PBE run on Mg₂CdZnS₄ [#121], -2.4% biaxial strain parallel to (001) finished: volume = 23 Å³/atom
PBEsol run on rutile SnO₂ [#136], ε_[001] = -2%, uniaxial finished: lattice constant a = 4.809 Å, lattice constant c = 3.152 Å, density = 6.866 g/cm³, mean distance to the nearest neighbour = 2.058 Å, shortest distance from Sn to its first shell of neighbours = 2.058 Å, longest distance from Sn to its first shell of neighbours = 2.078 Å; vs measured: unstrained SnO2 (P42/mnm): density = 6.95 g/cm³ (298 K); unstrained SnO2 (tetragonal, P42/mnm): a = 4.737, c = 3.186 Å
PBE run on TiMoC [P3m1] finished: density of states within about 0.2 eV of the Fermi level = 0.631 states/eV per atom, mean Fermi velocity = 1.995 10⁵ m/s, Drude plasma energy (mean over directions) = 2.150 eV, Drude plasma energy (in the basal plane) = 2.121 eV, Drude plasma energy (along c) = 2.209 eV, resistivity times mean free path, ρλ (mean over directions) = 20.43 10⁻¹⁶ Ω m²
PET-OMAD-S (machine-learned potential) run on Ni3Sb [P63/mmc] finished: volume = 12 Å³/atom; vs measured: Ni3Sb (Pmmn): volume = 13.02 Å³/atom (diffraction)
HSE06 run on shandite Co₃Sn₂S₂, (0001) plane strained biaxially by +1%, remaining dimensions unchanged finished: net magnetic moment = 0.1 μB/atom; vs measured: unstrained Co3Sn2S2 (R-3m): saturation moment per atom = 0.1412 μB (single crystal, 50 K, saturation magnetisation from M-H loop)
PBEsol run on CoCu [#221], at 10 GPa finished: density = 9.790 g/cm³, mean distance to the nearest neighbour = 2.381 Å, shortest distance from Cu to another atom = 2.381 Å
PET-OMat-S (machine-learned potential) run on AuAgSn2 [Pmma] finished: bulk modulus = 66 GPa
PBEsol run on ScInAlN₃ [#44], ε_[001] = -1%, uniaxial finished: volume = 11 Å³/atom
r2SCAN run on Zn₃GaPAs₂ [#187] finished: density of states within about 0.2 eV of the Fermi level = 0.488 states/eV per atom
r²SCAN+D3(BJ) run on Mg₃PAs [#25] finished: mean electron effective mass = 0.36 m_e
rev-vdW-DF2 run on CdSnGe2O4 [P4mm] finished: formation energy = -1.1 eV/atom
RPBE run on B₄Al₄N₅P₃ [#6] finished: calculated band gap = 0.0 eV